PBEsol run on gallium aluminum phosphide GaAlP2 in P3m1, under uniaxial strain of -2% in the [0001] direction finished: bulk elastic modulus = 90 GPa
PBEsol run on TaP in I41md, at 8 GPa finished: bulk elastic modulus = 252 GPa; vs experiment: TaP (I41md) at ambient pressure: bulk modulus 225 GPa (synchrotron XRD in a diamond anvil cell)
PET-MAD-S 1.6 (machine-learned potential) run on CN2Ti2V in I4/mmm finished: bulk elastic modulus = 254 GPa
PBEsol run on W3Re2 intermetallic in R-3m finished: bulk elastic modulus = 346 GPa
PBEsol run on BGa2P3 in P3m1 finished: bulk elastic modulus = 100 GPa
PBEsol run on AuCuAl in F-43m finished: bulk elastic modulus = 121 GPa
PBEsol run on half-Heusler RhSbTi finished: bulk elastic modulus = 158 GPa
r²SCAN run on W2RuPt intermetallic in Pmm2 finished: bulk elastic modulus = 322 GPa
PBEsol run on CMo2N2Zr in P3m1 finished: bulk elastic modulus = 308 GPa
PBEsol run on InSb-I finished: bulk elastic modulus = 43 GPa; vs experiment: bulk modulus 45.6 GPa (zincblende, ultrasonic)
MACE-MPA-0 (machine-learned potential) run on tantalum molybdenum nitride TaMo2N3 in P-62m finished: bulk elastic modulus = 405 GPa
PBEsol run on ClHSr in P4/nmm finished: bulk elastic modulus = 44 GPa
PBEsol run on strontium nitride Sr2N in R-3m, same cell size and shape as Ca2N finished: bulk elastic modulus = 58 GPa
PET-OMAD-S (machine-learned potential) run on pyrite-type OsSe2 finished: bulk elastic modulus = 160 GPa
PET-OMAD-S (machine-learned potential) run on RbKH2 in P4/mmm finished: bulk elastic modulus = 14 GPa
PBEsol run on c-BN, under uniaxial strain of -3% in the [110] direction finished: bulk elastic modulus = 419 GPa; vs experiment: unstrained BN (cubic, F-43m): bulk modulus 369 GPa
PET-OMAD-S (machine-learned potential) run on Al2NP in P3m1 finished: bulk elastic modulus = 111 GPa
PBEsol run on B1 LaTe finished: bulk elastic modulus = 62 GPa; vs experiment: bulk modulus 60.6 GPa
PBEsol run on CSi in P3m1, -0.75% (0001) biaxial strain finished: bulk elastic modulus = 217 GPa; vs experiment: unstrained CSi (zinc blende (3C, beta), F-43m): bulk modulus 225 GPa (quoted earlier experiment)
PET-OMat-S (machine-learned potential) run on titanium tungsten carbide TiWC in P3m1 finished: bulk elastic modulus = 223 GPa
Stillinger-Weber (force field) run on mercury zinc sulfide Hg2ZnS3 in P3m1 finished: bulk elastic modulus = 82 GPa
PBEsol run on B3 AlAs, -2.4% (110) biaxial strain finished: bulk elastic modulus = 81 GPa; vs experiment: unstrained AlAs (zincblende, F-43m): bulk modulus 74 GPa
PET-OMAD-S (machine-learned potential) run on C3Si2Ti in I-4m2 finished: bulk elastic modulus = 193 GPa
PBEsol run on yttrium scandium aluminum nitride YScAlN3 in P3m1 finished: bulk elastic modulus = 203 GPa